Simulation summary

* TaRu3Al2 (P4/mmm), (110) surface, 4.3 Å film: PBEsol N(E) within ~0.2 eV of E$_F$ 1.240 states/eV per atom
* Zn$_3$Zr$_3$N (#227): OFR2 (remark: doubtful: it includes the strain energy of another functional's geometry) ΔE$_f$ -0.85 eV per atom
* ordered Hf$_{0.5}$Ti$_{0.5}$SSe (#12), neutral Hf-on-Ti antisite defect (HfTi), supercell size: 36 atoms: PBE0+SOC calculated widest band gap in the vicinity of the Fermi level 1.135 eV, calculated energy gap between occupied and unoccupied states 1.135 eV
* GaSe (#63): rev-vdW-DF2 V/N 25.0 A^3/atom; vs measured: GaSe (P63/mmc): volume 24.13 Å³/atom (diffraction)
* CrPO5 (P4/n), sheet, 2 layers: PBEsol+U+SOC net magnetic moment μ 0.14 μB/atom
* Pd$_7$NiPtFeMn$_2$ (#8): r²SCAN+rVV10 net magnetic moment μ 1.23 μB/atom
* Bi$_2$MnSc$_6$ (#189), Si incorporated on the Bi sublattice (SiBi), dopant: Si, 16.7%: HSE12s N(E) within ~0.4 eV of E$_F$ 0.586 states/eV per atom
* SrAg2Al2 (I4/mmm): HISS N(E) within ~0.2 eV of E$_F$ 0.386 states/eV per atom
* MoVTaC$_2$ (#160): PBEsol V/N 11.2 A^3/atom
* Ni$_2$PtPdGe$_2$ (#11): N12 N(E) within ~0.4 eV of E$_F$ 0.246 states/eV per atom
* Ba3NF3 (P21/m), (010) surface, 6.0 Å film: PBEsol ionization energy 3.14 eV
* Ni$_2$LaMgAs$_2$ (#164): PBEsol N(E) within ~0.2 eV of E$_F$ 0.503 states/eV per atom, Hill-averaged shear modulus G$_H$ 56.24 GPa, VRH-averaged elastic modulus E 144.6 GPa, second-order elastic constant C$_{11}$ 220.9 GPa, second-order elastic constant C$_{12}$ 77.43 GPa, second-order elastic constant C$_{13}$ 71.61 GPa
* MnMg$_3$O$_4$ (#139): HSE12 (remark: not the ground state) calculated energy band gap 2.72 eV
* PtCu3 (Pm-3m), (311) surface, 4.4 Å film: r²SCAN specific surface energy 1.93 J/m²
* B$_2$CS (#122): r²SCAN+rVV10 electron effective mass 0.35 m_0
* PtLa$_2$Ba (#166), (11$\bar{2}$0) facet, 4.2 Å thick layer: r²SCAN N(E) within ~0.2 eV of E$_F$ 1.504 states/eV per atom
* Cu$_3$NiCo$_2$ (#156): r²SCAN unit-cell parameter a 2.481 angstrom, cell parameter along the c axis 24.98 angstrom
* LuFe4Ge2 (P42/mnm), (100) surface, 7.0 Å film: PBEsol specific surface energy 2.19 J/m²
* In3Ga4Sb7 (P1), neutral Sb vacancy (site 7 of 7), 28-atom cell: PBEsol mean outward displacement of first-shell atoms from the defect site -0.269 angstrom, maximum host-atom displacement 1.306 angstrom
* PtGe$_2$ (#2), neutral Pt vacancy (VPt), supercell size: 36 atoms: HSE12s N(E) within ~0.4 eV of E$_F$ 0.344 states/eV per atom
* Pt$_9$TiSc$_2$ (#123): PBEsol N(E) within ~0.4 eV of E$_F$ 0.500 states/eV per atom
* HgLi$_2$Br$_4$ (#121), neutral Li-on-Hg antisite defect (LiHg), supercell size: 35 atoms: PBEsol total spin moment per cell 0.930 μB, max. atomic spin moment m$_s$ 0.104 μB
* Fe$_5$Si$_3$ (#193), Li incorporated on the Si sublattice (LiSi), on 1 of 12 sublattice sites: r²SCAN N(E) within ~0.4 eV of E$_F$ 0.660 states/eV per atom, spin polarization ratio near the Fermi energy -60.17 %, total spin moment per cell 40.55 μB, max. atomic spin moment m$_s$ 2.829 μB
* SrMgAgAl2 (Imm2), (010) surface, 4.5 Å film: HSE06 N(E) within ~0.2 eV of E$_F$ 0.524 states/eV per atom
* PtRh$_2$Mg$_5$ (#55), neutral Rh-on-Pt antisite defect (RhPt), supercell size: 32 atoms: r²SCAN N(E) within ~0.4 eV of E$_F$ 0.362 states/eV per atom
* HfNb2TiO8 (C2), neutral O vacancy (next to 2 Nb and 1 Ti), 36-atom cell: HSE06 (remark: doubtful) total spin moment per cell 2 μB
* MnBaAs$_2$O$_8$ (#12), (110) facet, 8.9 Å thick layer: MGGAC (remark: not the ground state) max. atomic spin moment m$_s$ 2.532 μB
* Li4Sr3Si2N6 (C2/m), neutral Li interstitial, 45-atom cell, from the pure elements: HSE06 (remark: doubtful: it includes the strain energy of another functional's geometry) formation enthalpy 2.31 eV
* ordered TiTa$_{0.5}$Nb$_{0.5}$Co$_6$ (#123), neutral Nb-on-Ti antisite defect (NbTi), supercell size: 32 atoms: r²SCAN+rVV10 N(E) within ~0.4 eV of E$_F$ 0.911 states/eV per atom
* SnBaS$_3$ (#62), (010) facet, 3.9 Å thick layer: r²SCAN+D3(BJ) specific surface energy 0.36 J/m²
* MoW$_4$Ta$_2$ (#8): PBEsol θ$_D$ from the mean sound velocity 349.6 K
* Mg2TaPd9 (P4/mmm), neutral Pd vacancy (site 1 of 4), 24-atom cell: HSE06 N(E) within ~0.4 eV of E$_F$ 0.404 states/eV per atom